{"formula": "hexagonal ordered Ge0.5Si0.5C", "sg": "P-6m2", "case": "+0.5% strain applied along the [11-20] axis", "xc": "M11", "calculated E_g (direct) [eV]": 6.697}
{"formula": "tetragonal Ba2BrInO3", "sg": "P4/nmm", "xc": "DD-r2SCANH", "calculated E_g (direct) [eV]": 4.954}
{"formula": "trigonal Ca2S3Sr", "sg": "P-3m1", "xc": "DFT-HSE06", "calculated E_g (direct) [eV]": 4.175}
{"formula": "tetragonal BaS2", "sg": "I4/mcm", "xc": "DFT (LDA)", "calculated E_g (direct) [eV]": 1.476}
{"formula": "10H-CSi", "sg": "P3m1", "case": "+0.5% strain applied along the [0001] axis", "lab value": "unstrained CSi (3C, F-43m): smallest direct gap 6.0 eV (298 K)", "xc": "DFT-r2SCAN", "calculated E_g (direct) [eV]": 3.532}
{"formula": "tetragonal GeSe2", "sg": "P41212", "lab value": "GeSe2 (P21/c): band gap 2.5 eV (crystalline)", "xc": "DFT-PBEsol", "calculated E_g (direct) [eV]": 1.403}
{"formula": "tetragonal ordered ZnSn0.5Si0.5As2", "sg": "I-42m", "xc": "HISS", "calculated E_g (direct) [eV]": 1.159}
{"formula": "monoclinic C2F6S", "sg": "P21/m", "case": "at 2 gigapascals", "xc": "HSE06+D3(BJ)", "calculated E_g (direct) [eV]": 6.976}
{"formula": "monoclinic O2SY2", "sg": "C2/c", "xc": "vdW-DF2", "calculated E_g (direct) [eV]": 3.187}
{"formula": "orthorhombic BaSi2", "sg": "Pnma", "lab value": "BaSi2 (Pnma): smallest direct gap 1.39 eV (film, 500 nm, 295 K, direct absorption edge from photocurrent spectrum)", "xc": "DD-r2SCANH", "calculated E_g (direct) [eV]": 1.569}
{"formula": "monoclinic S5SeTi2Zr", "sg": "Cm", "xc": "DFT-r2SCAN", "calculated E_g (direct) [eV]": 0.342}
{"formula": "akimotoite (MgO3Si)", "case": "+1.5% strain applied along the [0001] axis", "lab value": "unstrained MgO3Si (enstatite, Pbca): band gap 8.8 eV (300 K, normal-incidence specular reflectance)", "xc": "r2SCAN+D4", "calculated E_g (direct) [eV]": 7.149}
{"formula": "monoclinic AlLaSSe", "sg": "Pm", "case": "biaxially strained by +0.8% in the (001) plane", "xc": "HISS", "calculated E_g (direct) [eV]": 1.666, "energy difference ΔE with respect to the unstrained lattice [meV/atom]": 1.183, "average in-plane stress (tensile positive) [GPa]": 1.006}
{"formula": "tetragonal B2NP", "sg": "P-4m2", "case": "+2.4% (001) biaxial strain, out-of-plane dimension fixed", "xc": "rev-vdW-DF2", "calculated E_g (direct) [eV]": 0.560}
{"formula": "trigonal HfMgN2", "sg": "P3m1", "xc": "SCAN+rVV10", "calculated E_g (direct) [eV]": 3.674}
{"formula": "rhombohedral FNSr2", "sg": "R-3m", "xc": "DFT-PBEsol", "calculated E_g (direct) [eV]": 1.701}
{"formula": "h-BN", "sg": "P63/mmc", "lab value": "BN (hexagonal (h-BN), P63/mmc): smallest direct gap 6.45 eV (film, doped, 300 K, photocurrent excitation spectroscopy)", "xc": "DFT (LDA)", "calculated E_g (direct) [eV]": 4.508}
{"formula": "orthorhombic GaLiMgO3", "sg": "Imm2", "xc": "ωB97X", "calculated E_g (direct) [eV]": 10.62}
{"formula": "tetragonal CdO3Sr2", "sg": "I4/mmm", "xc": "B3PW91", "calculated E_g (direct) [eV]": 3.548}
{"formula": "Mg2CdZn3Te6", "sg": "P3m1", "xc": "DFT-HSE06", "calculated E_g (direct) [eV]": 2.094}
{"formula": "AgLiHgSiS4", "sg": "I-4", "xc": "DFT-r2SCAN", "calculated E_g (direct) [eV]": 1.708}
{"formula": "rhombohedral Bi2O3", "sg": "R-3c", "lab value": "Bi2O3 (β, tetragonal, P-421c): band gap 2.58 eV", "xc": "DFT-HSE06", "calculated E_g (direct) [eV]": 3.869}
{"formula": "SnO2", "sg": "Pbca", "case": "+1.5% biaxial strain in the (001) plane, other dimensions held", "lab value": "unstrained SnO2 (P42/mnm): band gap 3.6 eV (300 K, optical)", "xc": "CAM-B3LYP", "remark": "doubtful: this method may have relaxed the cell to another structure than the given one", "calculated E_g (direct) [eV]": 5.191}
{"formula": "Sr3Al2As4", "sg": "C2/c", "case": "at 1.5 GPa", "xc": "DFT-PBEsol", "calculated E_g (direct) [eV]": 1.038}
{"formula": "baddeleyite (O2Zr)", "lab value": "smallest direct gap 5.3 eV (monoclinic, electron energy loss spectroscopy)", "xc": "DFT-PBEsol", "calculated E_g (direct) [eV]": 3.640}
{"formula": "Mg2GeZnO4", "sg": "Pmm2", "xc": "r2SCAN+D3(BJ)", "calculated E_g (direct) [eV]": 2.752}
{"formula": "monoclinic Cu2S3Si", "sg": "Cc", "case": "+3.6% strain applied along the [001] axis", "lab value": "unstrained Cu2S3Si (Cc): band gap 2.56 eV (powder)", "xc": "DFT-HSE06", "calculated E_g (direct) [eV]": 2.206, "energy difference ΔE with respect to the unstrained lattice [meV/atom]": 7.270, "uniaxial stress (tension positive) [GPa]": 3.656}
{"formula": "cubic AlAuHf", "sg": "F-43m", "xc": "PBE0", "calculated E_g (direct) [eV]": 2.141}
{"formula": "monoclinic Ag3Cs2H5", "sg": "C2/m", "xc": "DFT-PBEsol", "calculated E_g (direct) [eV]": 1.593}
{"formula": "orthorhombic ordered Mg0.75Zn0.25O", "sg": "Cmmm", "case": "biaxially strained by +3.6% in the (001) plane", "xc": "SCAN0", "calculated E_g (direct) [eV]": 5.984}
{"formula": "trigonal Hf2PtSSe5", "sg": "P3m1", "xc": "DFT (LDA)", "calculated E_g (direct) [eV]": 1.020}
{"formula": "rhombohedral AlIn2O6Sc", "sg": "R-3", "xc": "DFT-r2SCAN", "calculated E_g (direct) [eV]": 3.080}